Computed values

1. Cd2MnO4 (Fmmm), at 7.5 GPa: LDA magnetic moment per atom 0.00 μB per atom
2. NiNbO4 (Immm), on the lattice of FeNbO4: HSE06 magnetic moment per atom 0.00 μB per atom
3. Co4GaGe3 (R3), +2% biaxial strain in the (11-20) plane, other dimensions held: PBEsol magnetic moment per atom 0.13 μB per atom
4. Co3Sn2S2 (R-3m), -0.5% biaxial strain in the (0001) plane: PBEsol magnetic moment per atom 0.14 μB per atom [lab value: unstrained Co3Sn2S2 (R-3m): saturation moment per atom = 0.1314 μB (single crystal, magnetisation)]
5. TiHf2VO8 (P2), on the lattice of TiHf2NbO8: PBEsol magnetic moment per atom 0.08 μB per atom
6. manganese thiophosphate (MnPS3) (C2/m), +2% biaxial strain in the (001) plane, other dimensions held: r²SCAN magnetic moment per atom 0.00 μB per atom
7. vanadous chloride (VCl2) (C2/m), +1.5% biaxial strain in the (001) plane: optB88-vdW magnetic moment per atom 0.00 μB per atom
8. CuCo2Pd (P4mm): LDA (VWN) magnetic moment per atom 0.88 μB per atom
9. CrFeCl4 (Cm), +2.4% biaxial strain in the (001) plane: PBE magnetic moment per atom 1.31 μB per atom
10. Ge3CoAs3 (P2_1): PBE magnetic moment per atom 0.00 μB per atom
11. YVO3 (Imma), -2% uniaxial strain along [010]: PBE magnetic moment per atom 0.40 μB per atom
12. Co3Ni4Cu3 (P3m1): r²SCAN (remark: doubtful) magnetic moment per atom 0.80 μB per atom
13. Eu2PtNi6P4 (Pmn2_1): PBE+U magnetic moment per atom 1.08 μB per atom
14. MgTi2O4 (Fd-3m): r²SCAN (remark: doubtful) magnetic moment per atom 0.27 μB per atom
15. Pt4Co2Ge3 (Amm2): PBE magnetic moment per atom 0.18 μB per atom
16. Co3Fe (Pm-3m): SCAN magnetic moment per atom 2.03 μB per atom